When epsilon-InAu3 (-0.75% isotropic strain within the (001) plane) is calculated with MACE-MPA-0 (machine-learned potential) (remark: without LO-TO splitting), the ω_max(Γ) is 128 cm-1.
We ran MACE-MPA-0 (machine-learned potential) on CsKRb2Na4Te4 [I4mm] (remark: without LO-TO splitting) and found that its ω_max(Γ) is 177 cm-1.
When RuTe2 [Pa-3] is calculated with DFT (r2SCAN) (remark: without LO-TO splitting), the ω_max(Γ) is 229 cm-1. Experiment gives it a highest zone-centre phonon of 247 cm⁻¹ (single crystal, 80 K, far-infrared reflectance peak).
When Ru3Ta5 [P4/mmm, no. 123] is calculated with MACE-MPA-0 (machine-learned potential) (remark: without LO-TO splitting), the ω_max(Γ) is 178 cm-1.